{"formula": "Hf2CuZnSi4", "sg": "P-4m2, #115", "xc": "DFT-PBEsol", "density of states within about 0.2 eV of the Fermi level [states/eV per atom]": 0.146}
{"formula": "AlTaO4", "sg": "Cmc2_1, #36", "xc": "r2SCANh", "computed smallest direct gap [eV]": 4.673}
{"formula": "Ti3Co3Ge2Si", "sg": "P-6, #174", "case": "biaxially strained by +1.5% in the (10-10) plane, cell otherwise fixed", "xc": "DFT-PBEsol", "density of states within about 0.2 eV of the Fermi level [states/eV per atom]": 0.779, "mean in-plane stress, positive in tension [GPa]": 6.235}
{"formula": "perovskite BaSnO3", "case": "relaxed from orthorhombic Amm2", "xc": "PW91", "remark": "doubtful: it includes the strain energy of another functional's geometry", "energy relative to the Pm-3m structure [meV/atom]": 0.03}
{"formula": "cubic Ba2BiTaO6", "sg": "Fm-3m", "case": "+2% uniaxial strain along [111]", "xc": "DFT-r2SCAN", "volume [Å³/atom]": 16}
{"formula": "Sr2HfTiO6", "sg": "Amm2", "case": "started as Amm2", "xc": "SevenNet-0 (machine-learned potential)", "lowest optical phonon at the zone centre (negative if imaginary) [cm⁻¹]": 68.92}
{"formula": "Sc2InAl2N5", "sg": "Imm2, #44", "case": "Imm2 ordered phase, 37% dissimilar pairs", "xc": "DFT-PBEsol", "volume [Å³/atom]": 10}
{"formula": "CuCrS2", "sg": "R3m, #160", "case": "(0001) in-plane biaxial strain of +2%", "xc": "DFT-HSE06", "computed band gap [eV]": 1.1, "experimental value": "CuCrS2 (R3m): band gap 0.83 eV (nanostructure, UV-vis-NIR absorption)"}